First-principles data

According to PET-OMat-S (machine-learned potential), CdHg4SnTe8Zn2 in Cm has a V/N of 35 Å3/atom. According to DFT (LDA), rock-salt BeO has a V/N of 6 Å3/atom. In the lab, BeO (P63mc) shows a volume of 6.90 Å³/atom (diffraction). At the hybrid DFT (HSE06) level, Sr2SH2 in P-3m1 shows a V/N of 21 Å3/atom. At the DFT-PBEsol level, CsCrSb2S7 in C2 (spins up-up-down) shows a nearest-neighbor distance averaged over all atoms of 2.467 Å. At the DFT (r2SCAN) level, Pb3Se3SnTe in Amm2 shows a V/N of 30 Å3/atom. At the DFT (r2SCAN) level, L10 RhTi ((001)-plane biaxial strain: -1%) shows a lattice strain perpendicular to the (001) planes of 1.231 %. According to DFT (r2SCAN), SrAl2ZrO6 in R32 (on the lattice of BaAl2ZrO6) has a nearest-neighbor distance averaged over all atoms of 1.991 Å and a mean bond length between the Sr site and its 12 nearest neighbours of 2.708 Å. At the optB88-vdW level, AsB4NP2 in P3m1 (at 5 GPa) shows a calculated band gap of 0.0 eV. According to EV93, MgZn6S6Se in R3m (-1% biaxial strain in the (0001) plane) has a calculated E_g (direct) of 2.341 eV. At the DFT (r2SCAN) level, BaHfNbO6Pb in P42/mmc shows a V/N of 14 Å3/atom. According to DFT (r2SCAN), CCuMn2 in R-3m has a V/N of 11 Å3/atom. At the DFT-PBEsol level, C3MoTaTi2 in P-1 ((010)-plane biaxial strain: +0.5%) shows a DOS near E_F (about ±0.4 eV) of 0.429 states/eV per atom, an E(ε) − E(0) of 0.810 meV atom⁻¹ and an average in-plane stress (tensile positive) of 2.233 GPa. At the hybrid DFT (HSE06) level, CuNiSi2Zr in I-4m2 (remark: without LO-TO splitting) shows a highest optical phonon frequency at Γ of 507 cm-1. At the SevenNet-0 (machine-learned potential) level, Cu2MnGeS4 in I-42m (+1% biaxial strain in the (001) plane) shows an E(ε) − E(0) of 0.704 meV atom⁻¹ and an average in-plane stress (tensile positive) of 0.591 GPa. According to LAK, HfPt2Se5Te in Cm has a calculated E_g (direct) of 0.814 eV. At the hybrid DFT (HSE06) level, N2PbSiTi4 in P-6m2 shows an E_form of -1.1 eV per atom.